Computed values

Calculations on Hg2Cd2STe3 [#156] (+1% biaxial (0001) strain at constant perpendicular cell length) with HSE06 yield a theoretical band gap of 0.25 eV. With DD-PBE0, we obtain for InKBr3 [#148] (at the lattice parameters of KInCl3) a theoretical band gap of 1.79 eV. With rVV10, we obtain for C5H5N3O [#2] (under an applied pressure of 4 GPa) a volume of 8.0 Å³ per atom. When C5H5N3O (P-1) at ambient pressure is measured, the volume is 9.55 Å³/atom (10 K, diffraction). Calculations on Sn2Ag3Ni6Pd [#164] (at the lattice parameters of PdNi6Cu3Sn2) with SOGGA yield a density of states within about 0.4 eV of the Fermi level of 0.677 states/eV per atom. With r2SCAN+rVV10, we obtain for SnNiCu2 [#123] a density of states within about 0.2 eV of the Fermi level of 0.413 states/eV per atom and a mean Fermi velocity of 7.497 10⁵ m/s. With PET-OMat-S (machine-learned potential), we obtain for Sn3TiS2Se4Te2 [#156] (remark: doubtful: it includes the strain energy of another functional's geometry) a formation energy of -0.22 eV per atom. Calculations on AsPTe3 [#12] with r2SCAN+D3(BJ) yield a shear modulus (Hill average) of 22.84 GPa, a Young's modulus (Hill average) of 56.45 GPa and a Poisson's ratio (Hill average) of 0.236. Calculations on CoMn4Nb [#216] with r2SCAN (remark: doubtful) yield a shear modulus (Hill average) of 79.72 GPa, a Young's modulus (Hill average) of 206.5 GPa, an elastic constant C11 of 281.8 GPa, an elastic constant C12 of 111.1 GPa, an elastic constant C44 of 76.15 GPa and a Poisson's ratio (Hill average) of 0.295. Calculations on Al2Cu2SeTe3 [#5] with r2SCAN yield a hole mass (harmonic mean over directions) of 0.326 m_e. Calculations on GeSb2Te4 [#166] ((0001)-plane biaxial strain: +1.5%) with r2SCAN yield a volume of 30.2 Å³ per atom. Calculations on Au5Mo [#189] ((0001)-plane biaxial strain: -1%) with HSE06 yield a theoretical band gap of 0.00 eV. With HSE06, we obtain for MgHf3N4 [Pm-3m] a volume of 11.3 Å³ per atom.